First-principles data

* trigonal SnGeSi (P3m1, no. 156), (11-20) facet, hydrogen-terminated film, 8.3 Å thick: optB86b-vdW ionization potential (IP) 4.62 eV
* BiSbSeTe2 (C2/m): BLYP+D3(BJ) (remark: doubtful: the gap is so narrow that the bands may be inverted) m_e* 0.08 m0
* L12 CuAu₃, (111) facet, 6.9 Å slab: DFT (PBE) WF 5.23 eV
* rhombohedral bismuth ruthenium scandium oxide Bi₂RuScO₆ (R3, no. 146): DFT (PBEsol) (remark: doubtful) density of states within about 0.4 eV of the Fermi energy 0.362 states/eV per atom, spin polarisation near the Fermi level -66.92 %
* ordered Zn₀.₅Cd₀.₅O, (110) surface slab, approx. thickness: 9 Å, orientation: {100} (parent cubic basis), substitution: Sr for outermost Cd: HSE03 E_vac − E_CBM 1.97 eV
* rhombohedral Li-Zr-Rh-Bi compound Li₂ZrRh₄Bi (R-3m, no. 166), neutral Li-on-Rh antisite (14-fold site), 32-atom supercell, referenced to the pure elements: PET-MAD-S 1.6 (machine-learned potential) formation energy E_f 0.13 eV
* InGaS3 (Cm), (010) surface, 7.7 Å film: HSE06@PBE theoretical smallest direct gap 2.940 eV; vs measured: bulk InGaS3 (P61): band gap 2.73 eV (imaging spectroscopic ellipsometry)
* cubic ordered Zn₀.₂₅Cd₀.₇₅O (Pm-3m, no. 221): DFT (PBE) (remark: doubtful: the cell and its end members may not have kept one structure) E_mix (ref. CdO and ZnO, both Fm-3m) 67.55 meV atom⁻¹
* monoclinic zinc tungsten oxide ZnWO₄ (C2/c, no. 15), atomically thin sheet, number of layers: 2: r2SCAN0 E_vac − E_CBM 3.60 eV
* trigonal copper scandium gallium oxide Cu₂ScGaO₄ (P-3m1, no. 164), Hg-on-Sc substitution, 1 out of 4: DFT (PBE) total spin moment per cell 0.998 μ_B, largest local magnetic moment (spin contribution) 0.086 μ_B
* Ga3Al2P5 (Cm), (010) surface, 5.7 Å film: PBE+D4 E_vac − E_CBM 5.10 eV
* Pd2Si (Pnma), neutral Pd vacancy (4-fold site), 24-atom cell: LAK density of states within about 0.4 eV of the Fermi energy 0.197 states/eV per atom
* β-GaAlO₃, (001) facet, 22.2 Å slab: HSE06@PBE theoretical band-gap energy 3.75 eV; vs measured: GaAlO3 (alloy, R-3c): band gap 6.45 eV (film, XPS energy-loss onset)
* monoclinic ordered Ge₀.₅Si₀.₅O₂ (P2₁, no. 4), (001) facet, 21.1 Å slab: DFT (PBEsol) ionization potential (IP) 8.07 eV
* rhombohedral ordered AlP₀.₇₅Sb₀.₂₅ (R3m, no. 160): PET-OMAD-S (machine-learned potential) ΔE_f -0.41 eV/atom
* orthorhombic W-Mo compound WMo₂ (Fmmm, no. 69), (001) facet, 13.3 Å slab: DFT (PBEsol) nearest-neighbor distance averaged over all atoms 2.667 Å, vertical distance between the film's topmost and bottommost nuclei 10.93 Å, minimum interatomic distance 2.643 Å
* Ti2NbN3 (Immm), (001) surface, 18.2 Å film: DFT (PBE) density of states within about 0.2 eV of the Fermi energy 0.426 states/eV per atom
* hexagonal ReSTe (P6₃mc, no. 186), atomically thin sheet, number of layers: 4: PBE+D3(BJ) (remark: doubtful) WF 3.78 eV
* orthorhombic aluminum tantalum niobium oxide Al₄TaNb₃O₁₆ (Immm, no. 71), Sc-on-Al substitution (site 1 of 2), 1 out of 4: DFT (PBEsol) theoretical largest gap near E_F 1.759 eV, theoretical electronic gap between occupied and empty levels 1.759 eV
* trigonal calcium manganese antimonide CaMn₂Sb₂ (P-3m1, no. 164), (0001) biaxial strain ε_∥ = -2.4%, ordered-cell indexing: DFT (LDA) largest local magnetic moment (spin contribution) 3.707 μ_B; vs measured: unstrained CaMn2Sb2 (P-3m1): ordered moment 3.4 μB (for Mn, neutron diffraction)
* CSi3 (C2/m): GFN1-xTB (tight binding) mean atomic volume 16.5 A^3/atom
* anatase HfO₂, (001) facet, 10.5 Å slab: DFT (PBE) ionization potential (IP) 5.90 eV
* orthorhombic Ti-Nb-Al compound Ti₂NbAl₅ (Pmm2, no. 25), neutral vacant Al site (site 3 of 5), -3% biaxial strain in the (100) plane ({100} in the parent tetragonal cell), 32-atom supercell: DFT (PBE) density of states within about 0.4 eV of the Fermi energy 0.596 states/eV per atom
* Sb4Se3Te3, Bi substituting for Te (site 2 of 3) in a sheet, 8.33% Bi: DFT (PBE) (remark: doubtful: the moment doesn't fit the electron count, so bands are partly filled on this k-mesh) total spin moment per cell 0.786 μ_B, largest local magnetic moment (spin contribution) 0.064 μ_B